## ZrRu5Si4 [P4/mmm]
HSE results
volume: 13 Å³ per atom

## fcc argon [Fm-3m, No. 225], at 3 GPa
vdW-DF3-opt1 results
remark: doubtful
harmonic mean of the directional hole effective masses: 1.551 m0

## elpasolite caesium silver bismuth bromide
GGA-PBEsol results
static dielectric constant ε0: 15

## carbon dioxide (CO2) [Pbcn, No. 60], at 2 GPa
PET-OMAD-S+D3(BJ) (machine-learned potential) results
volume: 12 Å³ per atom
experiment: CO2 (Pa-3) at ambient pressure: volume = 14.82 Å³/atom (150 K, diffraction)

## palladium monotelluride (PdTe) [F-43m, No. 216]
optB88-vdW results
ΔEf: 0.0 eV per atom
experiment: PdTe (kotulskite, P63/mmc): formation enthalpy = -37.7 kJ/mol, or -0.195 eV/atom (298.15 K)

## Ba3PbO5 [P-43m, No. 215]
MS2 results
computed electronic band gap: 0.9 eV

## Ta3In2Se6 [R32]
r²SCAN results
electronic density of states near the Fermi level (within about 0.4 eV): 0.311 states/eV per atom

## LaPtNiIn2 [P4/nmm], on the lattice of LaPtPdIn2
GGA-PBEsol results
remark: doubtful
electronic density of states near the Fermi level (within about 0.2 eV): 0.723 states/eV per atom

## LaAu4Ga3 [P4/mmm]
DFT-LDA results
remark: doubtful: it includes the strain energy of another functional's geometry
ΔEf: -0.5 eV per atom

## C10H4Bi2S2 [P2_1/c, No. 14]
r2SCAN+D3(BJ) results
density: 3.946 g/cm^3
⟨dNN⟩: 1.384 Å
a-axis lattice constant: 3.523 Å
cell length b: 8.962 Å
cell length c: 16.29 Å
lattice angle β of the conventional cell: 97.08 degrees

## C2H6N10O2 [P-1, No. 2]
GW (G0W0 from HSE06) results
computed electronic band gap: 6.4 eV

## YCuCoGe2 [I-4m2, No. 119]
MACE-MPA-0 (machine-learned potential) results
bulk modulus K: 109 GPa

## CuBi2S3F [P2_1/m, No. 11], +2% uniaxial strain along [010], other dimensions held
GGA-PBEsol results
⟨dNN⟩: 2.441 Å
d_min(S–first shell): 2.310 Å
maximum distance from S to its first-shell neighbors: 2.900 Å

## Mg2Cd3Se4Te [Imm2]
MACE-MPA-0 (machine-learned potential) results
Hill shear modulus: 14.12 GPa
Hill-averaged Young's modulus: 37.86 GPa
Poisson's ratio from the Hill-averaged bulk and shear moduli: 0.341
longitudinal sound velocity vl (polycrystalline): 3.588 km/s
transverse wave speed cT in a polycrystalline solid: 1.762 km/s
ΘD (elastic): 189.0 K

## ordered TiSi0.5Ge0.5 [Pmmm, No. 47], +1.5% shear strain between [001] and [100]
GGA-PBEsol results
electronic density of states near the Fermi level (within about 0.2 eV): 0.594 states/eV per atom
average band velocity magnitude at EF: 3.703 10⁵ m/s
strain energy: 0.670 meV per atom
shear stress σs: 0.977 GPa

## Pd2SnSb [Amm2, No. 38]
HSE results
remark: doubtful
electronic density of states near the Fermi level (within about 0.4 eV): 0.298 states/eV per atom

## Ti4AlGeC2 [P-6m2]
GGA-PBEsol results
electronic density of states near the Fermi level (within about 0.2 eV): 0.384 states/eV per atom
Hill shear modulus: 119.8 GPa
Hill-averaged Young's modulus: 286.1 GPa
c11: 315.0 GPa
c12: 76.15 GPa
c13: 80.92 GPa

## Cs2Ag2ZrSe4 [C2, No. 5]
r²SCAN results
ΔEf: -1.1 eV per atom

## Ge4SiC [P3m1, No. 156], at 10 GPa
GAM results
volume: 18 Å³ per atom

## Sc2TaN3O [Immm, No. 71]
MACE-MPA-0 (machine-learned potential) results
ΔEf: -1.5 eV per atom

## Ag4Zn2SnSiO8 [P1, No. 1]
HSE results
computed electronic band gap: 1.7 eV

## MgHg2ZnTe4 [Pmm2, No. 25]
r²SCAN results
volume: 33 Å³ per atom

## W3VMn8 [P3m1, No. 156], -1.2% biaxial strain in the (0001) plane
r²SCAN results
a-axis lattice constant: 4.610 Å
cell length c: 7.726 Å
density: 12.17 g/cm^3
⟨dNN⟩: 2.411 Å
d_min(Mn–first shell): 2.223 Å
maximum distance from Mn to its first-shell neighbors: 2.785 Å

## Mg2Fe3In [R-3m]
GGA-PBEsol results
volume: 16 Å³ per atom

## PuAl3 [Pm-3m]
GGA-PBEsol results
remark: not the ground state
electronic density of states near the Fermi level (within about 0.2 eV): 1.949 states/eV per atom
average band velocity magnitude at EF: 1.458 10⁵ m/s
spin polarisation in the vicinity of the Fermi level: 72.29 %
Hill shear modulus: 63.20 GPa
Hill-averaged Young's modulus: 151.9 GPa
c11: 153.1 GPa

## C4H12P10S8 [P-1], at 2 GPa
DFT-LDA results
CBM effective mass: 1.31 m0

## Ca2Bi2O7 [C2/m, No. 12]
SevenNet-0 (machine-learned potential) results
lowest q = 0 optical phonon frequency ν_opt (minus sign if imaginary): -42.81 1/cm

## CSi7 [P-4m2, No. 115], +3% uniaxial strain along [110], other dimensions held
GFN1-xTB (tight binding) results
strain energy: 8.250 meV per atom
uniaxial tensile stress (negative in compression): 4.648 GPa

## YSc6InN8 [C2/m, No. 12]
BLYP results
harmonic mean of the directional hole effective masses: 0.398 m0

## VInF3 [Pm-3m, No. 221]
MACE-MPA-0 (machine-learned potential) results
volume: 16 Å³ per atom

## VNi [Pm-3m]
r²SCAN results
computed electronic band gap: 0.0 eV

## LiAg3 [Pm-3m, No. 221]
MACE-MPA-0 (machine-learned potential) results
bulk modulus K: 62 GPa